Sr2HfO4 (I4/mmm), P = 15 GPa / DFT-HSE06 / calculated band gap: 5.35 eV
SnPtS4 (C2/m), lattice parameters set to SnPtSe4 values / DFT-HSE06 / calculated band gap: 1.95 eV
Sr3MgO (Pm-3m) / vdW-DF2 / calculated band gap: 0.00 eV
LuSc2ZnN (P4/mmm) / DFT-HSE06 / calculated band gap: 0.00 eV
CaLaPt2Ni6B2 (P6/mmm), (0001) biaxial strain, ε = +1% / DFT-r2SCAN / calculated band gap: 0.00 eV
C2H8Cl2N4Te2Zn (P-1) / HSE06+D3 / calculated band gap: 3.75 eV
cubic PbHfO3 / DFT-HSE06 / calculated band gap: 3.48 eV; vs expt.: PbHfO3 (perovskite, Pbam): band gap = 3.4 eV (optical measurement)
TlOI (Pmmn) / HSE06+D3(BJ) / calculated band gap: 0.87 eV